First-principles data

Calculations on AlNi2 in Cmc2_1, orthorhombic with DFT-PBEsol (remark: without LO-TO splitting) yield a highest zone-center phonon frequency of 371 cm-1.
With DFT-PBEsol, we obtain for Sc2Sr2O5 in C2/m, monoclinic (remark: without LO-TO splitting) a highest zone-center phonon frequency of 600 cm-1.
With SevenNet-0 (machine-learned potential), we obtain for Al5GaSbAs5 in P3m1, trigonal (ε_biax = -1.5% in the (0001) plane) (remark: without LO-TO splitting) a highest zone-center phonon frequency of 338 cm-1.
Calculations on Fe2BaC2 in I4/mmm, tetragonal (+3% biaxial strain in (001), no Poisson relaxation) with DFT-HSE06 (remark: without LO-TO splitting) yield a highest zone-center phonon frequency of 572 cm-1.
With DFT-HSE06, we obtain for Pt2Ga3 in P-3m1, trigonal (remark: without LO-TO splitting) a highest zone-center phonon frequency of 225 cm-1.
Calculations on RbBrF2 in R-3m, rhombohedral (-2.25% biaxial strain in (0001), no Poisson relaxation) with DFT-r2SCAN (remark: without LO-TO splitting) yield a highest zone-center phonon frequency of 464 cm-1.
Calculations on ordered Ta2Ge0.5Si0.5 in I422, tetragonal with PET-OMat-S (machine-learned potential) (remark: without LO-TO splitting) yield a highest zone-center phonon frequency of 381 cm-1.
With HSE03, we obtain for Al2In2N3As in Pmm2, orthorhombic (remark: without LO-TO splitting) a highest zone-center phonon frequency of 615 cm-1.
Calculations on Sc2CsRbS4 in P-6m2, hexagonal with DFT-PBEsol (remark: without LO-TO splitting) yield a highest zone-center phonon frequency of 359 cm-1.
With DFT (LDA), we obtain for BSeF in R3m, rhombohedral (remark: without LO-TO splitting) a highest zone-center phonon frequency of 1227 cm-1.
Calculations on BiSb3Te6 in R3m with r²SCAN+rVV10 (remark: without LO-TO splitting) yield a highest zone-center phonon frequency of 171 cm-1.
With DFT-PBEsol, we obtain for Zn2Au3 in Immm, orthorhombic (fixed Au3Cu2 cell) (remark: without LO-TO splitting) a highest zone-center phonon frequency of 191 cm-1.
Calculations on Ca3SiO in Imma, orthorhombic (ε_biax = -1% in the (001) plane) with DFT-r2SCAN (remark: without LO-TO splitting) yield a highest zone-center phonon frequency of 409 cm-1.
Calculations on Ge5C3 in Cm, monoclinic (ε_biax = -1% in the (001) plane) with DFT-PBEsol (remark: without LO-TO splitting) yield a highest zone-center phonon frequency of 1012 cm-1.
Calculations on B5N3PAs in Imm2, orthorhombic (under +2.25% shear between [001] and [100]) with DFT-r2SCAN (remark: without LO-TO splitting) yield a highest zone-center phonon frequency of 1042 cm-1.
With DFT-HSE06, we obtain for ZnNiRuTa in F-43m, cubic (remark: without LO-TO splitting) a highest zone-center phonon frequency of 211 cm-1.
With PET-MAD-S 1.6 (machine-learned potential), we obtain for Na4SiCN4 in C2/m (remark: without LO-TO splitting) a highest zone-center phonon frequency of 1974 cm-1.
Calculations on CsScGeBr6 in P312 (at 2 GPa) with DFT-PBEsol (remark: without LO-TO splitting) yield a highest zone-center phonon frequency of 265 cm-1.
Calculations on HgLiAgSiS4 in I-4, tetragonal with SevenNet-l3i5 (machine-learned potential) (remark: without LO-TO splitting) yield a highest zone-center phonon frequency of 492 cm-1.
With PET-MAD-S 1.6 (machine-learned potential), we obtain for HgPb5Se6 in C2/m, monoclinic (remark: without LO-TO splitting) a highest zone-center phonon frequency of 142 cm-1.
With DFT-PBEsol, we obtain for Be4Si3CN8 in C2, monoclinic (uniaxially strained by -2.4% along [001]) (remark: without LO-TO splitting) a highest zone-center phonon frequency of 1046 cm-1.
Calculations on Hg2CuBS4 in I-4, tetragonal with vdW-DF3-opt1 (remark: without LO-TO splitting) yield a highest zone-center phonon frequency of 602 cm-1.
With SevenNet-l3i5 (machine-learned potential), we obtain for CdHe2HfF6 in Fm-3m, cubic (remark: without LO-TO splitting) a highest zone-center phonon frequency of 616 cm-1.
With DFT-r2SCAN, we obtain for AuLaO in P4/nmm, tetragonal (remark: without LO-TO splitting) a highest zone-center phonon frequency of 438 cm-1.
With DFT-PBEsol, we obtain for HfMo4 in R-3m (remark: without LO-TO splitting) a highest zone-center phonon frequency of 237 cm-1.
With DFT-PBEsol, we obtain for In3AuBa2 in Cm, monoclinic (ε_biax = +3% in the (001) plane) (remark: without LO-TO splitting) a highest zone-center phonon frequency of 125 cm-1.
With DFT-PBEsol, we obtain for Ac2Lu2Te5S in Cm (-2.4% biaxial strain in the (010) plane, other dimensions held) (remark: without LO-TO splitting) a highest zone-center phonon frequency of 224 cm-1.
With r²SCAN+D3(BJ)-ATM, we obtain for GaInSTe2 in Cc, monoclinic (remark: without LO-TO splitting) a highest zone-center phonon frequency of 371 cm-1.
Calculations on InCd2CuSe4 in Cm, monoclinic (ε_biax = +2% in the (010) plane) with SevenNet-0 (machine-learned potential) (remark: without LO-TO splitting) yield a highest zone-center phonon frequency of 180 cm-1.
Calculations on Ag2Ga2S3Se in C2 with DFT-PBEsol (remark: doubtful: two programs disagree under PBEsol; without LO-TO splitting) yield a highest zone-center phonon frequency of 346 cm-1.
With r²SCAN+D3(BJ)-ATM, we obtain for MgS in R3m, rhombohedral (remark: without LO-TO splitting) a highest zone-center phonon frequency of 384 cm-1. Measurements on MgS (Fm-3m) find a highest zone-centre phonon of 240 cm⁻¹ (infrared spectroscopy).
With DFT-r2SCAN, we obtain for SnTi2 in I4/mmm, tetragonal (remark: without LO-TO splitting) a highest zone-center phonon frequency of 268 cm-1.